## orthorhombic perovskite strontium hafnium oxide (Pnma)
GGA-PBEsol results
enthalpy of formation: -3.44 eV atom⁻¹
measured: formation enthalpy -1784 kJ/mol (298 K, Kubaschewski's thermochemical tables)

## thiospinel CuS₄V₂
vdW-DF3-opt2 results
calculated band-gap energy: 0.00 eV
measured: band gap 0 eV (spinel, a metal, no gap)